Computed values

According to HSE06+D3, ordered HfPtS1.5Se2.5 (space group P3m1, no. 156) (+1% uniaxial strain parallel to [1-100]) has a volume of 22.7 Å³/atom.
According to CHGNet 0.3.0 (machine-learned potential), Ba3Ta2O3S4 (space group P63, no. 173) has a volume of 24.1 Å³/atom.
According to SevenNet-0 (machine-learned potential), AgZn2GaO4 (space group Fmm2, no. 42) has a volume of 13.2 Å³/atom.
According to r²SCAN, YLu2Hg3 (space group P4/mmm, no. 123) has a volume of 24.3 Å³/atom.
At the SevenNet-0 (machine-learned potential) level, SrAuSn2 (space group Cmcm) (+2% uniaxial strain along [100]) shows a volume of 28.8 Å³/atom.
As measured, unstrained RbCr5S8 (C2/m) has a volume of 18.40 Å³/atom (diffraction). According to GGA-PBEsol, RbCr5S8 (space group C2/m, no. 12) (under biaxial strain of +1.5% in the (001) plane) has a volume of 18.5 Å³/atom.
At the EAM (force field) level, Ti3MoAl2 (space group Cmmm) shows a volume of 17.5 Å³/atom.
According to GGA-PBEsol, Al2NiAg3 (space group C2/m, no. 12) has a volume of 15.2 Å³/atom.
According to PET-OMAD-S (machine-learned potential), K4LiCuAsBi (space group Cm) has a volume of 31.3 Å³/atom.
At the BEEF-vdW level, LiS (space group P63/mmc, no. 194) shows a volume of 16.5 Å³/atom.
According to MACE-MPA-0 (machine-learned potential), NiAgCuAl5 (space group P3m1, no. 156) has a volume of 15.3 Å³/atom.
At the rev-vdW-DF2 level, As2S5 (space group C2/m, no. 12) shows a volume of 23.1 Å³/atom.
According to GGA-PBEsol, stannite Cu2ZnSiTe4 (-3% uniaxial strain parallel to [110]) has a volume of 25.8 Å³/atom.
At the HSE level, Cd5ZnS2Te4 (space group Cm) (+3% biaxial strain in the (001) plane) shows a volume of 31.8 Å³/atom.
According to r²SCAN, Sr2Ti2Sb2OF2 (space group I4/mmm, no. 139) (under biaxial strain of +2% in the (001) plane) has a volume of 20.1 Å³/atom.
At the r²SCAN level, TiV2W (space group Immm) shows a volume of 14.8 Å³/atom.
Experiment gives Sr2MgAl3 (P63/mmc) a volume of 29.69 Å³/atom (293 K, diffraction). According to GGA-PBEsol, Sr2MgAl3 (space group Cm, no. 8) has a volume of 26.0 Å³/atom.
At the SevenNet-0+D3(BJ) (machine-learned potential) level, C28H26Pb2 (space group P-1, no. 2) shows a volume of 10.6 Å³/atom.
In experiments on NaInSe2 (R-3m), the volume is 23.79 Å³/atom (diffraction). At the GGA-PBEsol level, NaInSe2 (space group I-42d) shows a volume of 29.9 Å³/atom.
At the HSE level, KLiMnCl6 (space group P312, no. 149) shows a volume of 26.9 Å³/atom.
According to MACE-MPA-0 (machine-learned potential), MnZn6 (space group Cmmm, no. 65) has a volume of 15.6 Å³/atom.
According to r²SCAN, CdSiP2 (space group I-42d, no. 122) (under biaxial strain of -1.5% in the (001) plane) has a volume of 21.0 Å³/atom.
According to MACE-MPA-0 (machine-learned potential), CoIrGe2 (space group P21, no. 4) (+1.6% uniaxial strain parallel to [001]) has a volume of 13.9 Å³/atom.
At the LDA level, Pd4AuCuSn2 (space group Pmmm, no. 47) (under biaxial strain of -3% in the (001) plane) shows a volume of 15.2 Å³/atom.
At the r²SCAN level, Sr2ZrTaO6 (space group Fm-3m, no. 225) (-0.5% uniaxial strain parallel to [110]) shows a volume of 13.7 Å³/atom.
According to r2SCAN+D3(BJ), Pd2SnS6 (space group C2/m, no. 12) has a volume of 19.9 Å³/atom.
According to r²SCAN, UVC2 (space group Pnma, no. 62) (+0.75% uniaxial strain parallel to [001]) has a volume of 11.9 Å³/atom.
According to HISS, UV2 (space group Fd-3m, no. 227) has a volume of 15.7 Å³/atom.
At the GGA-PBEsol level, Ta6Te (space group C2/c, no. 15) shows a volume of 19.2 Å³/atom.
According to GGA-PBEsol, UIr2Ge2 (space group I4/mmm, no. 139) (under biaxial strain of +1% in the (001) plane) (remark: not the ground state) has a volume of 17.3 Å³/atom.
At the rev-vdW-DF2 level, VSn3S3Se5 (space group Pm, no. 6) shows a volume of 24.2 Å³/atom.
According to LDA, In3NbP2Cl2 (space group Fmm2, no. 42) has a volume of 22.6 Å³/atom.